First-principles data

With AM05, we obtain for tungsten disulfide (WS2) (space group P21/c, No. 14) a density of states within about 0.4 eV of the Fermi level of 0.253 states/eV per atom.

With r2SCAN+rVV10, we obtain for InGaS2 (space group P-6m2) a volume of 23.9 Å³ per atom.

Calculations on 8H-silicon carbide ((0001)-plane biaxial strain: +0.8%) with GGA-PBE yield a mean electron mass of 0.39 electron masses. Measurements on unstrained SiC (phase not stated) find an electron mass of 0.6 m_e.

With HSE06@PBE, we obtain for Y2LuLaO6 (space group P3m1, No. 156) ((0001)-plane biaxial strain: -1.5%) a calculated band gap of 5.89 eV.

Calculations on Ga2Pd (space group I4/mcm, No. 140) with GGA-PBE (remark: doubtful) yield a lattice constant c of 5.522 Å.

Calculations on Sc2AlN3 (space group Immm) with GGA-PBE yield a calculated smallest direct gap of 1.624 eV.

Calculations on Cd3ZnS4 (space group P3m1) (+1.2% biaxial strain in the (0001) plane) with DFT-LDA yield a hole mass (harmonic mean over directions) of 0.328 m_e, an energy relative to the unstrained cell of 1.935 meV/atom and a mean in-plane stress, positive in tension of 1.279 GPa.

Calculations on ordered Ga0.5Al0.5N (space group P3m1, No. 156) ((0001)-plane biaxial strain: +2%) with HSE06@PBE yield a calculated smallest direct gap of 3.685 eV.

With GGA-PBEsol, we obtain for NbHfPb2O6 (space group P4/mmm, No. 123) ((001)-plane biaxial strain: +1.5%) a volume of 13.8 Å³ per atom.

Calculations on HgPCl (space group R3m) with MACE-MPA-0 (machine-learned potential) (remark: doubtful: it includes the strain energy of another functional's geometry) yield an energy of formation of -0.16 eV per atom.

Calculations on Co2EuSi2 (space group I4/mmm, No. 139) with LDA (VWN) yield a net moment of 1.36 μB per atom.

With PET-MAD-S 1.6+D3(BJ) (machine-learned potential), we obtain for MgS (space group P63mc) (-0.75% biaxial strain in the (11-20) plane) an energy relative to the unstrained cell of 0.704 meV/atom and a mean in-plane stress, positive in tension of -0.640 GPa.

With DFT-LDA, we obtain for NbW (space group Pm-3m, No. 221) a density of states within about 0.2 eV of the Fermi level of 0.592 states/eV per atom and a mean Fermi velocity of 8.146 10⁵ m/s.

With revPBE, we obtain for rocksalt scandium nitride (space group Fm-3m, No. 225) a volume of 11.7 Å³ per atom. As measured, it has a volume of 11.46 Å³/atom (diffraction).

With GGA-PBEsol, we obtain for zinc tin nitride (ZnSnN2) (space group P-6m2, No. 187) a lattice constant a of 3.630 Å, a lattice constant c of 4.487 Å, a density of 6.877 g/cm³, a mean distance to the nearest neighbour of 2.096 Å, a shortest distance from Zn to its first shell of neighbours of 2.096 Å and a longest distance from Zn to its first shell of neighbours of 2.243 Å.

With GGA-PBEsol, we obtain for ordered Hf0.5Zr0.5NbN2 (space group Pmm2, No. 25) ((001)-plane biaxial strain: -2%) a volume of 10.7 Å³ per atom.

With GGA-PBEsol, we obtain for PbSi3C4 (space group P3m1, No. 156) (remark: doubtful) a mean electronic relative permittivity of 8.783.

Calculations on InGaAsN (space group P3m1, No. 156) with SCAN (remark: doubtful: it includes the strain energy of another functional's geometry) yield an energy of formation of 0.17 eV per atom.

Calculations on W2MoSi6 (space group C2/m) (-0.5% biaxial strain in the (010) plane) with GGA-PBEsol yield a density of states within about 0.2 eV of the Fermi level of 0.083 states/eV per atom, an energy relative to the unstrained cell of 1.163 meV/atom and a mean in-plane stress, positive in tension of -2.713 GPa.

With GGA-PBEsol, we obtain for a two-dimensional crystal of ReMoS2Te2 (remark: doubtful) a work function of 3.76 eV.

With GGA-PBE, we obtain for TaW2 (space group Fmmm) a density of states within about 0.2 eV of the Fermi level of 0.457 states/eV per atom, a mean Fermi velocity of 7.441 10⁵ m/s, a shear modulus (Hill average) of 109.8 GPa, a Young's modulus (Hill average) of 289.5 GPa, a Poisson's ratio (Hill average) of 0.319 and a longitudinal speed of sound in a polycrystal of 4.766 km/s.

With vdW-DF-cx, we obtain for ordered KCl0.8I0.2 (space group R-3m, No. 166) (under 2 GPa pressure) a calculated smallest direct gap of 4.011 eV.

Calculations on LiNbO3-type zinc metagermanate (space group R3c, No. 161) with GGA-PBE yield a hole mass (harmonic mean over directions) of 2.564 m_e.

With GGA-PBEsol, we obtain for ordered AlP0.25As0.75 (space group R3m, No. 160) an energy of formation of -0.46 eV per atom.

Calculations on ZnSiO3 (space group R32) (+1.2% uniaxial strain along [0001]) with SevenNet-0 (machine-learned potential) yield a volume of 9.2 Å³ per atom. Measurements on unstrained ZnSiO3 (C2/c) find a volume of 11.05 Å³/atom (diffraction).

Calculations on Mg3Se2Te (space group P3m1, No. 156) with PET-OMat-S (machine-learned potential) yield a volume of 29.3 Å³ per atom.

Calculations on ordered Mg0.5Zn0.5O (space group Cm, No. 8) (-2.4% axial strain in the [010] direction) with r²SCAN yield an energy relative to the unstrained cell of 2.931 meV/atom and a uniaxial stress, positive in tension of -3.266 GPa.

Calculations on L10 FeNi (space group P4/mmm, No. 123) (+3% uniaxial deformation along [001], cell otherwise fixed) with EAM (force field) (remark: without LO-TO splitting) yield a top optical phonon of 270 cm⁻¹.

Calculations on GeBi3SbS7 (space group P3m1, No. 156) ((0001)-plane biaxial strain: -2%) with DFT-LDA (remark: doubtful: the gap is so narrow that the bands may be inverted) yield a hole mass (harmonic mean over directions) of 0.114 m_e.

With GGA-PBE, we obtain for Bi2PbCd (space group P-4m2, No. 115) (under 2 GPa pressure) a density of states within about 0.2 eV of the Fermi level of 0.277 states/eV per atom and a mean Fermi velocity of 5.021 10⁵ m/s.

With GGA-PBEsol, we obtain for AlGaInP3 (space group P3m1, No. 156) ((0001)-plane biaxial strain: -1%) a calculated band gap of 1.14 eV.

With MACE-MPA-0 (machine-learned potential), we obtain for SnTlLiAs2 (space group P-4m2, No. 115) an energy of formation of -0.17 eV per atom.